DFT results

According to PBE+U, Na4MgNi3F12 (Cmmm) has a total magnetic moment per atom of 0.10 μB/atom.
According to LDA, fcc tantalum metal has a N(E_F) of 1.193 states/eV per atom and an avg. Fermi velocity v_F of 5.895 10⁵ m/s.
According to r²SCAN+D3(BJ), PtNbSe2Te2 (Pm) has a cell volume per atom of 24.4 Å^3/atom.
At the PBE level, CaMg2Sb2 (P-3m1) (+0.5% uniaxial strain along [11-20]) shows a cell volume per atom of 28.9 Å^3/atom. In the lab, unstrained CaMg2Sb2 (P-3m1) shows a volume of 28.51 Å³/atom (diffraction).
According to PBEsol, Sn2Sb2Se5 (Cm) (+0.8% biaxial strain in the (001) plane) has a lattice parameter a of 13.10 angstrom, a b-axis length of 5.857 angstrom, a c of 9.242 angstrom, a ρ_calc of 5.829 g/cm3, an average nearest-neighbor distance of 2.773 angstrom and a minimum first-shell distance around Se of 2.730 angstrom.
At the rev-vdW-DF2 level, orthorhombic GeS (Pnma) (-1.5% biaxial strain in the (100) plane, other dimensions held) shows a m_e* of 0.24 m₀.
At the PBEsol level, Ba2TiNbO6 (P4/mmm) (at 10 GPa) shows a cell volume per atom of 12.4 Å^3/atom.
According to rigid-ion Morse (force field), ZrSi3O8 (P-4m2) (+1.5% (001) biaxial strain) has a cell volume per atom of 20.6 Å^3/atom.
According to HSE06@PBE, MoWSe4 (P-6m2) (+1% (0001) biaxial strain) has a computed E_gap of 1.18 eV. Experiment gives Mo0.5W0.5Se2 (monolayer, P63/mmc) an optical gap of 1.57 eV (monolayer, 300 K, photoluminescence).
According to PBEsol, ZrHfSr2O6 (I4/m) has a m_e* of 0.66 m₀.
According to PBE+D3, SnSiC2 (R3m) has a lowest zone-center optical phonon frequency (negative if imaginary) of 124.6 1/cm.
At the MS2 level, cubic Mn3Ga (Fm-3m) (spins ferromagnetic) shows a near-Fermi-level density of states (DOS, window half-width ≈ 0.4 eV) of 0.489 states/eV per atom, a spin polarization near E_F of -86.36 % and a largest atomic spin magnetic moment of 1.702 μ_B. Measurements on Mn3Ga (I4/mmm) find an ordered moment of 3 μB (powder, for Mn, neutron diffraction).
According to MS2, D022-TiGa3 (I4/mmm) has a near-Fermi-level density of states (DOS, window half-width ≈ 0.2 eV) of 0.340 states/eV per atom and an avg. Fermi velocity v_F of 5.886 10⁵ m/s.
According to rev-vdW-DF2, TaWSe3Te (P3m1) (-1.2% (0001) biaxial strain) has a lattice strain perpendicular to the (0001) planes of 0.497 %.
According to PBE+D3(BJ), SnSSe (P-3m1) has a cell volume per atom of 23.0 Å^3/atom.
At the LAK level, a 2D form of BiSrO2F shows an IP of 4.81 eV.